First-principles data

Within QSGW, Na2PdZnO4 [P2/m] is found to have a calculated band gap of 2.97 eV.

Within HSE06, the (001) surface of YCu4P2 [No. 136] (9.4 Å film) is found to have a calculated band gap of 0.00 eV.

Within HSE06, KNaLiRhH6 [No. 216] is found to have a calculated band gap of 4.16 eV.

A sheet of InCrS3 [Cmc21] (1 layer) was studied in LDA, where its calculated band gap equals 0.96 eV.

Within SCAN+rVV10, Bi4Te3SeS2 [No. 8] is found to have a calculated band gap of 0.37 eV.

In6AlGa3P10 [No. 5] was studied in r2SCAN, where its calculated band gap equals 1.42 eV.

Within PBEsol, the (010) surface of InAuZrTe3 [No. 63] (7.5 Å film) is found to have a calculated band gap of 0.00 eV.

Within r2SCAN, ScZrAl [No. 107] is found to have a calculated band gap of 0.00 eV.

The (10-10) surface of cesium auride oxide [No. 194] (20.1 Å film) was studied in HSE06, where its calculated band gap equals 2.39 eV.

Within HSE06, the (100) surface of CaPt2GaSi [No. 129] (8.3 Å film) is found to have a calculated band gap of 0.00 eV.

Within HSE06, Hf3NiO [No. 63] is found to have a calculated band gap of 0.00 eV.

HfTi3S8 [No. 166] was studied in WC, where its calculated band gap equals 0.00 eV.

Within HSE06, the (010) surface of InAl2N3 [Cc] (14.6 Å film) is found to have a calculated band gap of 2.62 eV.

Within HSE06, the (010) surface of TaRuSi [No. 62] (3.8 Å film) is found to have a calculated band gap of 0.00 eV. Experiment gives bulk TaRuSi (Ima2) a band gap of 0 eV (a metal, no gap).

FeSeS [No. 14] was studied in HISS, where its calculated band gap equals 2.78 eV.

The (100) surface of NiTaO4 [No. 109] (9.8 Å film) was studied in HISS, where its calculated band gap equals 1.90 eV.

The (110) surface of Fe5Pt4Pd [No. 123] (3.8 Å film) was studied in PBEsol, where its calculated band gap equals 0.00 eV.

The (010) surface of Cd2Hg3STe4 [No. 8] (9.0 Å film) was studied in r2SCAN, where its calculated band gap equals 1.30 eV.

Within HSE06, Rh5In6 [No. 71] is found to have a calculated band gap of 0.00 eV.

The (11-20) surface of CsScCdBr6 [No. 149] (3.5 Å film) was studied in HISS, where its calculated band gap equals 5.15 eV.

The (10-11) surface of Pd6AuIn8 [No. 148] (12.5 Å film) was studied in rev-vdW-DF2, where its calculated band gap equals 0.00 eV.

Within HISS, a sheet of Hf3Ti2S10 [C2/m] (1 layer) is found to have a calculated band gap of 1.77 eV.

Within HSE06, the (001) surface of Sc2Ni6Si [No. 12] (10.7 Å film) is found to have a calculated band gap of 0.00 eV.

ZrSnSe4 [No. 31] was studied in HSE06+D3(BJ) (remark: doubtful), where its calculated band gap equals 0.28 eV.

The (110) surface of CaYRh2 [No. 123] (9.5 Å film) was studied in HSE06, where its calculated band gap equals 0.00 eV.

Co2VSi2 [No. 139] was studied in r²SCAN+rVV10, where its calculated band gap equals 0.00 eV.

Within HSE06, the (110) surface of MgScCu2 [Fm-3m] (4.5 Å film) is found to have a calculated band gap of 0.00 eV.

Within LDA, the (100) surface of BaAu2BiSb [P4/nmm] (7.4 Å film) is found to have a calculated band gap of 0.00 eV.

KMnSbI6 [No. 149] was studied in HISS, where its calculated band gap equals 3.34 eV.

Within HISS, Ba2CaAu [No. 160] is found to have a calculated band gap of 0.00 eV.

AlCoNiCu [No. 47] was studied in HSE06, where its calculated band gap equals 0.00 eV.

Within HSE06, the (10-10) surface of Zr6GeBi2 [No. 189] (19.8 Å film) is found to have a calculated band gap of 0.00 eV.